First-principles data

When monoclinic CoGe (space group C2/m) is calculated with PBEsol, the heat of formation is -0.30 eV/atom.
When NbCoSi (space group No. 166) is calculated with HSE06, the heat of formation is -0.03 eV/atom.
We ran PBEsol on KTlRuF6 (space group F-43m) and found that its heat of formation is -2.05 eV/atom.
When Ir8Li3CuGe4 (space group I4/mmm) is calculated with mBEEF (remark: doubtful: it includes the strain energy of another functional's geometry), the heat of formation is -0.23 eV/atom.
We ran PBEsol on KRbMnF5 (space group No. 47) and found that its heat of formation is -2.68 eV/atom.
When Ag2UO4 (space group No. 65) is calculated with r²SCAN+D3(BJ), the heat of formation is -1.80 eV/atom.
When CrFe2Si3 (space group No. 65) is calculated with r2SCAN, the heat of formation is -0.11 eV/atom.
We ran HSE06 on Hf2Cu2GaSiAs2 (space group No. 115) and found that its heat of formation is -0.60 eV/atom.
When Li4Zn5 (space group No. 139) is calculated with PET-OMat-S (machine-learned potential), the heat of formation is -0.17 eV/atom.
We ran LDA on Mo2Ni7 (space group No. 12) (remark: doubtful: it includes the strain energy of another functional's geometry) and found that its heat of formation is -0.04 eV/atom.
We ran r²SCAN+D3(BJ) on HfNbPtS6 (space group P3m1) and found that its heat of formation is -1.19 eV/atom.
When Mg2HfZrRh2Ga2 (space group No. 42) is calculated with PBEsol, the heat of formation is -0.52 eV/atom.
When Sn2BiAsSe5 (space group No. 36) is calculated with PET-OMAD-S (machine-learned potential), the heat of formation is -0.24 eV/atom.
When RbPbGeO3F (space group P-6m2) is calculated with AM05 (remark: doubtful: it includes the strain energy of another functional's geometry), the heat of formation is -1.53 eV/atom.
When Cs4SrCaMg2Bi4 (space group No. 40) is calculated with LDA (remark: doubtful: it includes the strain energy of another functional's geometry), the heat of formation is -0.72 eV/atom.
We ran HSE06 on WZnGa2 (space group No. 119) (remark: doubtful: it includes the strain energy of another functional's geometry) and found that its heat of formation is 0.03 eV/atom.
We ran r²SCAN+D3(BJ) on TiTa2SnS8 (space group No. 10) and found that its heat of formation is -1.13 eV/atom.
We ran mBEEF on Nb4AlGeC2 (space group No. 187) and found that its heat of formation is -0.57 eV/atom.
We ran PBEsol on Zr2Pd7 (space group No. 12) and found that its heat of formation is -0.57 eV/atom.
We ran r2SCAN on BaZnIn6 (space group P4/mmm) and found that its heat of formation is -0.32 eV/atom.
We ran SCAN on Ag2B (space group No. 194) (remark: doubtful: it includes the strain energy of another functional's geometry) and found that its heat of formation is 0.76 eV/atom.
When CaPdGa (space group No. 14) is calculated with HSE06, the heat of formation is -0.82 eV/atom.
We ran optB88-vdW on TaSSe (space group No. 160) and found that its heat of formation is -1.07 eV/atom.
When Ta3Au3Zn3Al2Ga (space group No. 2) is calculated with PET-OMat-S (machine-learned potential), the heat of formation is -0.17 eV/atom.
When NbRh3 (space group No. 194) is calculated with PBEsol, the heat of formation is -0.54 eV/atom.
We ran PBEsol on MnNi6Zn (space group P4/mmm) and found that its heat of formation is -0.11 eV/atom.
We ran r2SCAN on GaB4AsSb4 (space group No. 160) and found that its heat of formation is 0.19 eV/atom.
When Rb2NaZnF6 (space group No. 225) is calculated with r2SCAN, the heat of formation is -2.64 eV/atom.
When Li2CdSiSe2Te2 (space group No. 42) is calculated with MACE-MPA-0 (machine-learned potential), the heat of formation is -0.67 eV/atom.
When Pd6Ge2Si (space group No. 189) is calculated with PET-OMat-S (machine-learned potential), the heat of formation is -0.61 eV/atom.
When IrPtCu3Al5 (space group No. 99) is calculated with r2SCAN, the heat of formation is -0.53 eV/atom.
We ran PBEsol on VCo2Ga (space group No. 225) and found that its heat of formation is -0.34 eV/atom. Experiment gives it a formation enthalpy of -113 kJ/mol, or -0.294 eV per atom (at 298 K, by direct synthesis calorimetry).